Calculated properties

- LaTiTaO6 [P-31c], biaxially strained by +0.5% in the (0001) plane: HSE06 calculated minimum vertical band gap 5.260 eV
- CaZn2TeO6 [R3]: HSE06 calculated minimum vertical band gap 3.946 eV
- Ba3SrNb2O9 [P-3m1], biaxially strained by -2.4% in the (0001) plane: LDA calculated minimum vertical band gap 3.036 eV
- Be2Zn3CdSe2Te4 [C2]: PBEsol calculated minimum vertical band gap 1.257 eV
- Li4Se3S [P3m1], +3.6% shear strain between [0001] and [11-20]: MGGAC calculated minimum vertical band gap 1.377 eV
- Y3CuO6 [P-1]: PBEsol calculated minimum vertical band gap 0.951 eV
- BeAg2GeTe3Se [P1], biaxially strained by +1.5% in the (001) plane: DD-RSH-CAM calculated minimum vertical band gap 1.387 eV
- SrGeSn2O6 [Imm2]: HSE06 calculated minimum vertical band gap 3.624 eV
- Sc3In3AlN7 [R3m]: r2SCAN0 calculated minimum vertical band gap 3.872 eV
- BeZn4S4Te [R3m]: optB86b-vdW calculated minimum vertical band gap 0.177 eV
- Cu2Ga2SeTe3 [C2]: r2SCAN calculated minimum vertical band gap 0.645 eV
- Ga3AlN3As [Cm]: HISS (remark: doubtful) calculated minimum vertical band gap 0.653 eV
- low quartz (silica), external pressure of 3 GPa: M06-SX calculated minimum vertical band gap 8.818 eV [experiment: SiO2 (P42/mnm) at ambient pressure: optical gap = 8.75 eV (single crystal, 290 K, optical absorption threshold)]
- Fr2LiTl3Cl6 [Amm2]: r2SCAN calculated minimum vertical band gap 3.341 eV
- Al2Se5 [I4/m]: LDA calculated minimum vertical band gap 1.837 eV
- Ga2S2Te [I41md], biaxially strained by -0.75% in the (110) plane: r2SCAN50 calculated minimum vertical band gap 5.547 eV
- InAl2N3 [I-4m2], at 5 GPa: ωB97X calculated minimum vertical band gap 8.260 eV
- CuC2NH2Br [P-1]: HSE06+D3(BJ) calculated minimum vertical band gap 2.476 eV
- AlB4N5 [I-4m2], +2% axial strain in the [110] direction: LAK calculated minimum vertical band gap 4.620 eV
- GaAlPAs [R3m]: HSE06 calculated minimum vertical band gap 2.124 eV
- ScGa4N5 [I4/m]: HSE06 calculated minimum vertical band gap 3.240 eV
- cubic sodium antimonide, biaxially strained by +1.5% in the (001) plane: N12-SX calculated minimum vertical band gap 0.861 eV [experiment: Na3Sb (hexagonal, P63/mmc): band gap = 1.1 eV (n-type photocathode)]
- calcium telluride [P63/mmc], external pressure of 1.5 GPa: TASK calculated minimum vertical band gap 3.060 eV
- lithium peroxide [P-62m]: PBEsol0 calculated minimum vertical band gap 5.785 eV [experiment: LiO (P63/mmc): optical gap = 3.0 eV (powder, 295 K, UV/Vis diffuse reflectance)]
- Cs2TiSe3 [Cmcm]: PBEsol calculated minimum vertical band gap 0.753 eV
- CsScS2 [P63/mmc]: mTASK calculated minimum vertical band gap 3.850 eV
- MgLuNO [P4/mmm], lattice parameters set to MgScNO values: PBEsol (remark: doubtful: the gap is so narrow that the bands may be crossed or inverted) calculated minimum vertical band gap 0.145 eV
- W2SO5 [P4mm], biaxially strained by +1% in the (110) plane: PBE0 calculated minimum vertical band gap 2.582 eV
- ZrSiC2 [P3m1], at 7.5 GPa: SOGGA11 calculated minimum vertical band gap 0.956 eV
- PbCd3S4 [Cm], biaxially strained by +2% in the (100) plane: HSE06 calculated minimum vertical band gap 2.676 eV, strain energy 4.016 meV/atom, half-trace of the in-plane stress tensor (compression negative) 1.133 GPa
- Ba2ZrSnO6 [Fm-3m], at 2 GPa: HSE06 calculated minimum vertical band gap 6.141 eV [experiment: BaZr0.5Sn0.5O3 (alloy, Pm-3m) at ambient pressure: band gap = 4.2 eV (UV-vis diffuse reflectance at room temperature)]
- 2H-ScCuO2 [P63/mmc], at 7.5 GPa: HSE06 calculated minimum vertical band gap 3.855 eV [experiment: ScCuO2 (3-layer polytype, R-3m) at ambient pressure: optical gap = 3.88 eV (powder, UV-vis absorption spectra)]